Simulation summary

1. Ag$_2$NaPS$_4$ (space group I-42m): PBE+D4 average volume per atom 22 Å3/atom
2. Lu$_2$MgO$_4$ (space group I4/mmm): MACE-MPA-0 (machine-learned potential) lowest zone-center optical phonon frequency (negative if imaginary) -134.5 cm⁻¹
3. MgNb$_3$ (space group Pm-3m): GGA-PBEsol formation enthalpy 0.3 eV/atom
4. yttrium orthoaluminate (space group Imma), +1.5% uniaxial strain along [001]: GGA-PBE m$_h$* (harmonic average over directions) 0.982 m_0, strain energy 2.587 meV atom⁻¹, applied uniaxial stress (σ > 0 for tension) 5.345 GPa
5. CoRu (space group R-3m): WC (remark: not the ground state) density of states within about 0.2 eV of the Fermi energy 1.373 states/eV per atom, avg. Fermi velocity v$_F$ 4.085 10⁵ m/s
6. NbO$_8$Ti$_3$ (space group P2/m), -0.5% biaxial strain in the (010) plane: GFN1-xTB (tight binding) average volume per atom 9 Å3/atom
7. AsGa$_3$P$_2$ (space group P3m1): PET-OMAD-S (machine-learned potential) (remark: without LO-TO splitting) highest Γ-point phonon frequency 358 cm⁻¹
8. hcp Pb (space group P63/mmc): PBE+rVV10L theoretical electronic band gap 0.0 eV; vs expt.: Pb (Fm-3m): band gap = 0 eV (a metal, no gap)